formula & symmetry & case & functional & remark & result & observed \\
\hline
nitrogen & Cmcm, no. 63 & - & HSE06+D3 & doubtful & hole effective mass m$_h$* harmonically averaged over directions 5.603 mₑ & - \\
chalcopyrite CuGaTe2 & I-42d & - & PET-OMat-S (machine-learned potential) & - & volume per atom 28 A^3/atom & - \\
thiourea (CH$_4$N$_2$S) & Pnma, no. 62 & at 8 GPa & r²SCAN+D4 & - & volume per atom 8 A^3/atom & CH4N2S (Pnma) at ambient pressure: volume 11.27 Å³/atom (diffraction) \\
V$_4$Mo$_3$Ir intermetallic & P4/mmm, no. 123 & - & DFT (PBEsol) & - & formation enthalpy -0.2 eV atom⁻¹ & - \\